DFT results

DFT-r2SCAN run on gamma-Ti3O5 (space group C2/c), -1.2% uniaxial strain along [100] finished: volume per atom = 10.6 Å^3/atom [measured: unstrained Ti3O5 (C2/c): volume = 10.68 Å³/atom (300 K, diffraction)]
DFT (LDA) run on B2F3I3 (space group P-6, hexagonal), pressurized to 1 GPa finished: volume per atom = 23.4 Å^3/atom